Calculated properties

Within MACE-MPA-0 (machine-learned potential), rhombohedral perovskite LAO (-1.5% biaxial strain in the (0001) plane) is found to have a volume of 10.9 Å³ per atom. Measurements on unstrained LaAlO3 (R-3c) find a volume of 11.05 Å³/atom (diffraction).